Calculated properties

| formula | symmetry | case | theory | remark | calculated band gap [eV] | expt. |
|---|---|---|---|---|---|---|
| CuSiO3 | Pmma | -2.4% biaxial strain in the (001) plane | r2SCAN+D3(BJ) | not the ground state | 1.28 | unstrained CuSiO3 (dehydrated dioptase, R-3): band gap 3.52 eV (powder, 300 K, UV-VIS reflectance) |